First-principles data

Within vdW-DF3-opt1, YPd2Ge2 (I4/mmm) (+0.5% uniaxial strain along [100]) is found to have a D(E) averaged from about 0.2 eV below to about 0.2 eV above E_F of 0.514 states/eV per atom. SnTe2 (P63/mmc, No. 194) was studied in r2SCAN+rVV10, where its D(E) averaged from about 0.2 eV below to about 0.2 eV above E_F equals 0.495 states/eV per atom. Within HSE06, Ta3Mo4 (R3m, No. 160) is found to have a D(E) averaged from about 0.2 eV below to about 0.2 eV above E_F of 0.426 states/eV per atom. ZrCuIn5 (P4/mmm, No. 123) was studied in HSE03, where its D(E) averaged from about 0.2 eV below to about 0.2 eV above E_F equals 0.446 states/eV per atom. Sn6O (P-31m, No. 162) was studied in LDA, where its D(E) averaged from about 0.2 eV below to about 0.2 eV above E_F equals 0.573 states/eV per atom. V5Ag (Cmmm, No. 65) was studied in r2SCAN, where its D(E) averaged from about 0.2 eV below to about 0.2 eV above E_F equals 0.884 states/eV per atom. hexagonal MnCoGe was studied in LDA, where its D(E) averaged from about 0.2 eV below to about 0.2 eV above E_F equals 0.882 states/eV per atom, its spin polarisation in the vicinity of the Fermi level equals -21.01 % and its maximum spin magnetic moment on a single atom equals 2.720 μ_B. When it is measured, the ordered moment is 2.4 μB (hexagonal Ni2In-type, for Mn, NMR). Within r2SCAN, HfNiP (P-6m2, No. 187) (+2.4% (0001) biaxial strain) is found to have a D(E) averaged from about 0.2 eV below to about 0.2 eV above E_F of 0.535 states/eV per atom, a Fermi-surface average of v_F of 4.267 10⁵ m/s, a strain energy of 19.89 meV per atom and a mean biaxial stress (tension positive) of 8.962 GPa. Within r2SCAN, Mn3FeAl4 (P4/mmm, No. 123) (remark: doubtful: it relaxed to a cell whose proportions differ from the given one's by over 8%) is found to have a D(E) averaged from about 0.2 eV below to about 0.2 eV above E_F of 0.554 states/eV per atom, a spin polarisation in the vicinity of the Fermi level of -48.69 %, a G_H of 62.92 GPa, a Young's modulus (Voigt–Reuss–Hill average) of 157.5 GPa, an elastic modulus C11 of 242.3 GPa and an elastic modulus C12 of 84.41 GPa. Ca4La4IrRu (I4/mmm, No. 139) (biaxially strained by +1% in the (001) plane, cell otherwise fixed) was studied in r2SCAN, where its D(E) averaged from about 0.2 eV below to about 0.2 eV above E_F equals 0.783 states/eV per atom, its strain energy equals 2.223 meV per atom and its mean biaxial stress (tension positive) equals 0.958 GPa. Pt (I4/mmm, No. 139) was studied in r2SCAN, where its D(E) averaged from about 0.2 eV below to about 0.2 eV above E_F equals 1.097 states/eV per atom and its Fermi-surface average of v_F equals 6.726 10⁵ m/s. Within PBEsol, Au2Zn3 (R-3m, No. 166) (constrained to the Pd2Zn3 lattice) is found to have a D(E) averaged from about 0.2 eV below to about 0.2 eV above E_F of 0.215 states/eV per atom. Within r2SCAN, Sc3Te2Se (P-3m1) (-4.5% uniaxial strain along [0001], other dimensions held) is found to have a D(E) averaged from about 0.2 eV below to about 0.2 eV above E_F of 0.665 states/eV per atom, a strain energy of 16.30 meV per atom and a uniaxial stress σ (positive in tension) of -5.111 GPa. Within LDA, BaPdAlGa (R3m, No. 160) is found to have a D(E) averaged from about 0.2 eV below to about 0.2 eV above E_F of 0.767 states/eV per atom and a Fermi-surface average of v_F of 3.768 10⁵ m/s. Within HSE06, TiV2Ir (P42/mmc, No. 131) is found to have a D(E) averaged from about 0.2 eV below to about 0.2 eV above E_F of 0.574 states/eV per atom. BaZn2AlSn (I4mm, No. 107) was studied in vdW-DF-cx, where its D(E) averaged from about 0.2 eV below to about 0.2 eV above E_F equals 0.347 states/eV per atom. Within HSE06, Ti5Rh (P4/mmm) is found to have a D(E) averaged from about 0.2 eV below to about 0.2 eV above E_F of 0.793 states/eV per atom. Within PBEsol, Cu3Sn2S2 (R-3m) is found to have a D(E) averaged from about 0.2 eV below to about 0.2 eV above E_F of 0.435 states/eV per atom, a G_H of 24.51 GPa, a Young's modulus (Voigt–Reuss–Hill average) of 65.21 GPa, an elastic modulus C11 of 90.07 GPa, an elastic modulus C12 of 40.04 GPa and an elastic modulus C13 of 45.80 GPa. Within BEEF-vdW, Sr2PtAl (R3m) (-1% uniaxial strain along [11-20]) is found to have a D(E) averaged from about 0.2 eV below to about 0.2 eV above E_F of 0.847 states/eV per atom, a Fermi-surface average of v_F of 4.080 10⁵ m/s, a strain energy of 0.280 meV per atom and a uniaxial stress σ (positive in tension) of -0.205 GPa. CaZnSi (P63/mmc) was studied in HSE06, where its D(E) averaged from about 0.2 eV below to about 0.2 eV above E_F equals 0.136 states/eV per atom. B4AlPSb4 (R3m, No. 160) was studied in r2SCAN, where its D(E) averaged from about 0.2 eV below to about 0.2 eV above E_F equals 0.129 states/eV per atom. Within HSE06, TaNi2Ag (P4/mmm, No. 123) (constrained to the VNi2Ag lattice) is found to have a D(E) averaged from about 0.2 eV below to about 0.2 eV above E_F of 0.442 states/eV per atom. Within OFR2, HfZrTi2N4 (Pmm2, No. 25) is found to have a D(E) averaged from about 0.2 eV below to about 0.2 eV above E_F of 0.288 states/eV per atom. InGa2Si (Pmmm, No. 47) (constrained to the InGa2Al lattice) was studied in LDA (remark: doubtful: the k-mesh, or the interpolation on it, may be too coarse), where its D(E) averaged from about 0.2 eV below to about 0.2 eV above E_F equals 0.436 states/eV per atom and its Fermi-surface average of v_F equals 9.759 10⁵ m/s.